Simulation summary

crystal & space group & case & lab value & method & remark & result \\
\hline
zinc-blende CuCl & F-43m & +1.5% biaxial strain in the (110) plane & unstrained CuCl (nantokite, F-43m): density 4.14 g/cm³ (measured specific gravity) & GGA-PBE & - & density 4.070 g/cm³; mean distance to the nearest neighbour 2.351 Å; shortest distance from Cu to its first shell of neighbours 2.351 Å; longest distance from Cu to its first shell of neighbours 2.369 Å; strain normal to the (110) plane -1.842 % \\
KPb2Br5 & I4/mcm & - & - & GGA-PBE & doubtful & mean electron mass 0.51 m_e \\
VSSe & P-6m2, no. 187 & - & - & PBE+D3(BJ) & - & volume 17.8 Å³/atom \\
MgFe$_2$O$_4$ & I4$_1$/amd, no. 141 & -1.6% strain applied along the [100] axis & unstrained MgFe2O4 (P4122): volume 9.98 Å³/atom (diffraction) & GGA-PBEsol & - & volume 10.6 Å³/atom \\
arsenopyrite FeAsS & - & sheared by +6.75% between the [100] and [010] axes & unstrained FeAsS (P21/c): band gap 0.78 eV & GW (G₀W₀@PBE) & - & theoretical smallest direct gap 1.054 eV \\
AsF$_5$ & I4/m, no. 87 & 1.5 GPa & - & PBE+D3(BJ) & - & lattice constant a 6.246 Å; lattice constant c 3.844 Å; density 3.763 g/cm³; mean distance to the nearest neighbour 1.758 Å; shortest distance from F to its first shell of neighbours 1.726 Å; longest distance from F to its first shell of neighbours 1.922 Å \\
Ta$_2$TiIrO$_8$ & Imm2, no. 44 & - & - & PW91 & - & density of states within about 0.4 eV of the Fermi level 0.199 states/eV per atom \\
ordered TiS$_{1.5}$Se$_{0.5}$ & P3m1, no. 156 & (0001) biaxial strain, ε = -1.5% & - & rev-vdW-DF2 & - & lattice constant a 3.364 Å; lattice constant c 11.64 Å; density 3.943 g/cm³; mean distance to the nearest neighbour 2.430 Å; shortest distance from Ti to its first shell of neighbours 2.388 Å; longest distance from Ti to its first shell of neighbours 2.555 Å \\
In5N2As3 & C2 & -1.5% biaxial strain in the (001) plane & - & DFT-LDA & - & volume 21.5 Å³/atom \\
InLiO & P4/mmm, no. 123 & (110) biaxial strain, ε = +1.6% & - & DFT-LDA & - & strain normal to the (110) plane -1.658 % \\
Ga$_2$AlAs$_2$Sb & P3m1, no. 156 & - & - & DFT-LDA & - & volume 24.1 Å³/atom \\
SnTiS$_2$Se$_2$ & P3m1, no. 156 & (0001) biaxial strain, ε = -1% & - & B3LYP & doubtful: the step to a band edge, which was taken from another method's bands, may not hold here & theoretical band gap 1.17 eV \\
Zr3Nb2N5 & R-3m & - & - & SevenNet-0 (machine-learned potential) & - & bulk modulus 287 GPa \\
ordered Sc$_{0.5}$Al$_{0.5}$N & P4/mmm, no. 123 & (110) biaxial strain, ε = -1.6% & - & MACE-MPA-0 (machine-learned potential) & - & lowest optical phonon at the zone centre (negative if imaginary) 108.3 cm⁻¹ \\
wurtzite AlN & - & +1% strain applied along the [11-20] axis & - & GGA-PBE & - & mean transverse strain -0.246 % \\
AlBN2 & P-4m2 & - & - & DFT-LDA & - & mean electron mass 0.43 m_e \\
MgCoMn$_4$O$_8$ & F222, no. 22 & - & - & r²SCAN & - & net moment 0.21 μB/atom \\
Ti$_4$CAs & I-4m2, no. 119 & - & - & GGA-PBEsol & - & density of states within about 0.2 eV of the Fermi level 0.917 states/eV per atom \\
Al6P5As & P-4m2 & at 2 GPa & - & PBE+D3(BJ) & - & volume 20.4 Å³/atom \\
ordered Mg$_{0.5}$Zn$_{0.5}$O & R-3m, no. 166 & -0.8% strain applied along the [1-100] axis & - & GGA-PBEsol & - & lattice constant c 14.64 Å; density 5.314 g/cm³; mean distance to the nearest neighbour 2.099 Å; shortest distance from O to its first shell of neighbours 2.091 Å; longest distance from O to its first shell of neighbours 2.146 Å; mean transverse strain 0.219 % \\
Co$_3$PtNi$_8$ & C2/m, no. 12 & - & - & GGA-PBEsol & - & energy of formation 0.00 eV/atom \\
ordered Mg$_{0.5}$Hg$_{0.5}$Te$_5$ & C2/m, no. 12 & 4 GPa & - & GGA-PBEsol & - & volume 28.1 Å³/atom \\
hcp Rh & - & - & - & GGA-PBEsol & - & lowest optical phonon at the zone centre (negative if imaginary) 159.3 cm⁻¹ \\
MgAl$_2$ZrO$_6$ & R32, no. 155 & - & - & GGA-PBE & - & energy of formation -2.92 eV/atom \\